## α-quartz SiO2
r²SCAN results
lattice constant a: 4.926 Å
c-axis lattice parameter: 5.423 Å
lab value: a = 4.913, c = 5.405 Å (alpha-quartz, powder XRD)

## monoclinic SnPtS4 (C2/m), free-standing 2D crystal, 1-layer slab
PBE+D3(BJ) results
energy of cleavage: 0.4 J/m2

## Ge2Si3 (Cm)
GFN1-xTB (tight binding) results
volume: 23 Å^3/atom

## orthorhombic TiSnO4 (010) (Cmmm), 6.7 Å thin film
GGA-PBE results
VBM depth below vacuum: 7.5 eV

## Ti5Nb (P6/mmm), neutral Nb-on-Ti antisite (11-fold site), 36-atom cell, Ti-rich
PET-MAD-S 1.6 (machine-learned potential) results
defect formation enthalpy ΔHf: 0.2 eV

## SrCl2, (010) thin film, t ≈ 13 Å, outermost Cl atoms replaced with I
GGA-PBEsol results
calculated lowest direct bandgap: 3.837 eV

## cubic PtInGa (F-43m)
GGA-PBE results
D(E) averaged from about 0.4 eV below to about 0.4 eV above EF: 0.432 states/eV per atom

## orthorhombic In3Ga2P4As (010) (Imm2), 8.1 Å thin film
GGA-PBEsol results
surface formation energy: 0.7 J/m2

## beta-Ge3N4 (0001), 4.6 Å thin film
PET-OMat-S (machine-learned potential) results
surface formation energy: 2.0 J/m2

## rhombohedral CoAg (10-10) (R-3m), 6.2 Å thin film
PET-OMat-S (machine-learned potential) results
surface formation energy: 1.0 J/m2

## tetragonal HfSiTe (100) (P4/nmm), 3.7 Å thin film
RPBE results
D(E) averaged from about 0.2 eV below to about 0.2 eV above EF: 0.820 states/eV per atom

## L12 CuNi3 (111), 10.1 Å thin film
r²SCAN results
magnetic moment: 0.5 μB/atom